Computed values

With r2SCAN+D3(BJ), we obtain for BiSb3S4Te2 (space group Cm) (+2% uniaxial strain along [010]) an a-axis lattice constant of 19.17 angstrom, a b of 4.132 angstrom, a unit-cell edge length c of 7.050 angstrom, a mass density of 5.746 g/cc, an average nearest-neighbor distance of 2.762 angstrom and a shortest Bi–X distance (X in the first shell) of 2.824 angstrom.
Calculations on tetragonal Zr3AgZn2 (space group P4/mmm, no. 123) (under biaxial strain of +1.6% in the (001) plane) with r²SCAN yield an a-axis lattice constant of 3.337 angstrom, a unit-cell edge length c of 10.28 angstrom, a mass density of 7.434 g/cc, an average nearest-neighbor distance of 2.895 angstrom, a shortest Ag–X distance (X in the first shell) of 2.984 angstrom and a longest Ag bond length in the first coordination shell of 3.468 angstrom.
With HSE, we obtain for monoclinic SiO2 (space group P21/c, no. 14) an a-axis lattice constant of 8.711 angstrom, a b of 5.058 angstrom, a unit-cell edge length c of 10.05 angstrom, a mass density of 2.189 g/cc, an average nearest-neighbor distance of 1.608 angstrom and a lattice angle β of the conventional cell of 124.6 deg. In experiments on SiO2 (amorphous, fused quartz glass), the density is 2.2 g/cm³ (293 K).
With r²SCAN, we obtain for T-YNbO4 (uniaxial strain ∥ [001]: -0.75%) an a-axis lattice constant of 5.205 angstrom, a unit-cell edge length c of 10.90 angstrom, a mass density of 5.529 g/cc, an average nearest-neighbor distance of 1.951 angstrom, a shortest O–X distance (X in the first shell) of 1.874 angstrom and a longest O bond length in the first coordination shell of 1.874 angstrom. In the lab, unstrained YNbO4 (fergusonite, tetragonal, I41/a) shows a density of 5.7 g/cm³ (natural mineral). In the lab, unstrained YNbO4 (scheelite, I41/a) shows a = 5.16, c = 10.91 Å.
With r²SCAN, we obtain for A-type Y2O3 (space group P-3m1, no. 164) (uniaxial strain ∥ [1-100]: +2.25%) an a-axis lattice constant of 3.704 angstrom, a unit-cell edge length c of 5.836 angstrom, a mass density of 5.516 g/cc, an average nearest-neighbor distance of 2.266 angstrom, a shortest Y–X distance (X in the first shell) of 2.203 angstrom and a longest Y bond length in the first coordination shell of 2.672 angstrom. In experiments on unstrained Y2O3 (cubic, Mn2O3 type, Ia-3), the density is 5.01 g/cm³ (X-ray cell dimensions).
With r²SCAN, we obtain for antiperovskite Mn3CuN (space group Pm-3m, no. 221) (remark: not the ground state) an a-axis lattice constant of 3.935 angstrom, a mass density of 6.603 g/cc and an average nearest-neighbor distance of 2.131 angstrom. In the lab, it shows a = 3.906 Å.
With r²SCAN, we obtain for monoclinic NiBi2 (space group C2/m, no. 12) (at a pressure of 0.5 GPa) an a-axis lattice constant of 12.96 angstrom, a b of 4.051 angstrom, a unit-cell edge length c of 5.541 angstrom, a mass density of 11.07 g/cc, an average nearest-neighbor distance of 2.681 angstrom and a shortest Bi–X distance (X in the first shell) of 2.715 angstrom.
Calculations on tetragonal CaMo2O4 (space group I41/amd, no. 141) with r²SCAN yield an a-axis lattice constant of 6.848 angstrom, a unit-cell edge length c of 7.174 angstrom, a mass density of 5.844 g/cc and an average nearest-neighbor distance of 2.147 angstrom.
Calculations on orthorhombic Sn3O4 (space group Pbam, no. 55) with r²SCAN (remark: doubtful: two programs disagree under PBEsol) yield an a-axis lattice constant of 7.696 angstrom.
With r²SCAN, we obtain for tetragonal Hf4RhZn (space group P4/mmm, no. 123) (under biaxial strain of +3% in the (001) plane) an a-axis lattice constant of 3.348 angstrom, a unit-cell edge length c of 10.46 angstrom, a mass density of 12.49 g/cc, an average nearest-neighbor distance of 2.879 angstrom, a shortest Hf–X distance (X in the first shell) of 2.853 angstrom and a longest Hf bond length in the first coordination shell of 3.546 angstrom.
Calculations on rhombohedral Rb4KH5 (space group R-3m, no. 166) (under biaxial strain of -1% in the (0001) plane) with r²SCAN yield an a-axis lattice constant of 4.152 angstrom, a unit-cell edge length c of 51.81 angstrom, a mass density of 2.486 g/cc, an average nearest-neighbor distance of 2.945 angstrom, a shortest K–X distance (X in the first shell) of 2.879 angstrom and a longest K bond length in the first coordination shell of 2.879 angstrom.
Calculations on Na2ThP2 (space group P-3m1) with r²SCAN yield an a-axis lattice constant of 4.386 angstrom, a unit-cell edge length c of 7.377 angstrom, a mass density of 4.593 g/cc and an average nearest-neighbor distance of 2.860 angstrom.
With r²SCAN, we obtain for Mg2ZnO3 (space group Immm) (at 4 GPa) an a-axis lattice constant of 2.968 angstrom, a b of 4.190 angstrom, a unit-cell edge length c of 8.894 angstrom, a mass density of 4.863 g/cc, an average nearest-neighbor distance of 2.080 angstrom and a shortest Zn–X distance (X in the first shell) of 2.095 angstrom.
With r2SCAN+D3(BJ), we obtain for trigonal HfZrS4 (space group P-3m1, no. 164) an a-axis lattice constant of 3.645 angstrom, a unit-cell edge length c of 11.70 angstrom, a mass density of 4.908 g/cc and an average nearest-neighbor distance of 2.548 angstrom.
Calculations on trigonal W2Mo2SSe7 (space group P3m1, no. 156) with r2SCAN+rVV10 yield an a-axis lattice constant of 3.286 angstrom, a unit-cell edge length c of 26.08 angstrom, a mass density of 7.795 g/cc and an average nearest-neighbor distance of 2.509 angstrom.
With HSE, we obtain for monoclinic CaSe2 (space group C2/c, no. 15) an a-axis lattice constant of 9.455 angstrom, a b of 4.543 angstrom, a unit-cell edge length c of 8.466 angstrom, a mass density of 4.203 g/cc, an average nearest-neighbor distance of 2.612 angstrom and a mean bond length at the Ca site for 8-fold coordination of 3.070 angstrom.
With r²SCAN, we obtain for orthorhombic Sc2Ni2Si (space group Immm, no. 71) (under biaxial strain of -2.25% in the (001) plane) an a-axis lattice constant of 3.821 angstrom, a b of 4.859 angstrom, a unit-cell edge length c of 8.038 angstrom, a mass density of 5.238 g/cc, an average nearest-neighbor distance of 2.468 angstrom and a shortest Ni–X distance (X in the first shell) of 2.287 angstrom.
With r²SCAN, we obtain for beta-W-type Nb3In an a-axis lattice constant of 5.309 angstrom, a mass density of 8.733 g/cc, an average nearest-neighbor distance of 2.733 angstrom, a shortest Nb–X distance (X in the first shell) of 2.655 angstrom and a longest Nb bond length in the first coordination shell of 3.251 angstrom. Experimentally, it has a = 5.303 Å (A15, high-pressure phase).
With r²SCAN, we obtain for tetragonal HfNb2N (space group P4/nmm, no. 129) (under biaxial strain of +3% in the (001) plane) an a-axis lattice constant of 3.374 angstrom, a unit-cell edge length c of 10.93 angstrom, a mass density of 10.10 g/cc, an average nearest-neighbor distance of 2.304 angstrom, a longest N bond length in the first coordination shell of 2.388 angstrom and a (001) out-of-plane strain of -2.799 %.
Calculations on rhombohedral Mg3Pb4S7 (space group R-3m, no. 166) (uniaxial strain ∥ [0001]: +1.5%) with r²SCAN yield an a-axis lattice constant of 3.942 angstrom, a unit-cell edge length c of 71.13 angstrom, a mass density of 5.861 g/cc, an average nearest-neighbor distance of 2.815 angstrom, a shortest Mg–X distance (X in the first shell) of 2.675 angstrom and a longest Mg bond length in the first coordination shell of 2.712 angstrom.
With r²SCAN, we obtain for monoclinic Ti2TaNbCu8 (space group C2/m, no. 12) an a-axis lattice constant of 8.485 angstrom, a b of 5.084 angstrom, a unit-cell edge length c of 8.483 angstrom, a mass density of 9.200 g/cc, an average nearest-neighbor distance of 2.477 angstrom and a lattice angle β of the conventional cell of 120.0 deg.
Calculations on rhombohedral ZnS (space group R3m, no. 160) with HSE yield an a-axis lattice constant of 3.835 angstrom, a unit-cell edge length c of 37.63 angstrom, a mass density of 4.051 g/cc, an average nearest-neighbor distance of 2.349 angstrom, a shortest S–X distance (X in the first shell) of 2.348 angstrom and a longest S bond length in the first coordination shell of 2.353 angstrom. Measurements on it find a = 3.82, c = 37.44 Å (12R, hexagonal axes). Measurements on ZnS (wurtzite, P63mc) find a density of 4088 kg/m³ (298 K).
With GGA-PBEsol, we obtain for trigonal GeSi5 (space group P3m1, no. 156) an a-axis lattice constant of 3.868 angstrom, a unit-cell edge length c of 9.471 angstrom, a mass density of 2.883 g/cc and an average nearest-neighbor distance of 2.358 angstrom.
Calculations on trigonal Ba3OS2 (space group P-3m1, no. 164) with HSE yield an a-axis lattice constant of 4.300 angstrom, a unit-cell edge length c of 10.66 angstrom, a mass density of 4.789 g/cc and an average nearest-neighbor distance of 3.015 angstrom.
Calculations on BeAl2Te3Se (space group P1) (-3% uniaxial strain along [100]) with r²SCAN yield an a-axis lattice constant of 5.590 angstrom, a b of 5.844 angstrom, a unit-cell edge length c of 7.061 angstrom, a mass density of 4.572 g/cc, an average nearest-neighbor distance of 2.404 angstrom and a shortest Te–X distance (X in the first shell) of 2.464 angstrom.
Calculations on triclinic PbBiVO5 (space group P-1, no. 2) (uniaxial strain ∥ [001]: -1.5%) with r²SCAN (remark: doubtful: two programs disagree under PBEsol) yield an a-axis lattice constant of 5.961 angstrom. Experiment gives PbBiVO5 (P-1) a = 5.609, b = 7.111, c = 7.298 Å (298 K, X-ray and neutron diffraction, on the paper's own axes).
Calculations on rhombohedral CO2 (space group R-3m, no. 166) (at a pressure of 3 GPa) with HSE06+D3 yield an a-axis lattice constant of 4.998 angstrom, a unit-cell edge length c of 5.139 angstrom, a mass density of 1.972 g/cc, an average nearest-neighbor distance of 1.161 angstrom, a shortest C–X distance (X in the first shell) of 1.161 angstrom and a longest C bond length in the first coordination shell of 1.161 angstrom. As measured, CO2 (solid, Pa-3) at ambient pressure has a density of 1.56 g/cm³ (solid).
Calculations on hexagonal LaIr3Pt2 (space group P6/mmm, no. 191) with GGA-PBEsol yield an a-axis lattice constant of 5.329 angstrom, a unit-cell edge length c of 4.325 angstrom, a mass density of 17.26 g/cc and an average nearest-neighbor distance of 2.724 angstrom.
Calculations on cubic CaLiScIn (space group F-43m, no. 216) with r²SCAN yield an a-axis lattice constant of 7.343 angstrom, a mass density of 3.470 g/cc and an average nearest-neighbor distance of 3.179 angstrom.
With r²SCAN, we obtain for rhombohedral Zn3Al2S5Se (space group R3, no. 146) (under biaxial strain of -1% in the (0001) plane) an a-axis lattice constant of 6.571 angstrom, a unit-cell edge length c of 18.47 angstrom, a mass density of 3.530 g/cc, an average nearest-neighbor distance of 2.295 angstrom, a shortest S–X distance (X in the first shell) of 2.260 angstrom and a longest S bond length in the first coordination shell of 2.380 angstrom.
Calculations on RbNa2TaSe4 (space group I-42m) (at 2 GPa) with r²SCAN yield an a-axis lattice constant of 7.419 angstrom, a unit-cell edge length c of 8.489 angstrom, a mass density of 4.465 g/cc, an average nearest-neighbor distance of 2.638 angstrom, a shortest Na–X distance (X in the first shell) of 2.813 angstrom and a longest Na bond length in the first coordination shell of 2.813 angstrom.
Calculations on Nb4B2SnTe (space group P-6m2) (-2.4% uniaxial strain along [11-20]) with r²SCAN yield an a-axis lattice constant of 3.408 angstrom, a unit-cell edge length c of 13.30 angstrom, a mass density of 8.055 g/cc, an average nearest-neighbor distance of 2.427 angstrom, a shortest B–X distance (X in the first shell) of 2.263 angstrom and a longest B bond length in the first coordination shell of 2.295 angstrom.